DFT results

formula  symmetry  functional  calculated energy gap [eV]  lab value
Bi$_3$O$_2$S$_3$  C2/m  DFT-HSE06  0.89  -
Zr$_2$NbGe$_2$  P4/mbm  DFT-r2SCAN  0.00  -
stannite Cu$_2$ZnSiTe$_4$  -  an optimally tuned hybrid with spin-orbit coupling  0.94  band gap 1.47 eV (stannite, 300 K, direct)
ThGeO4  I41/amd  DD-r2SCANH with spin-orbit coupling  6.98  -
Hg$_2$Ge$_2$AsP$_3$  C2  DFT-HSE06  0.49  -
Ca$_6$MnO$_8$  Fm-3m  DFT-HSE06  3.83  -
Ba$_7$Mo$_4$O$_{19}$  C2/m  r2SCANh  3.35  -
gallium telluride  P6$_3$/mmc  DFT-HSE06  1.47  GaTe (P63/mmc): smallest direct gap 1.45 eV (film, optical transmission)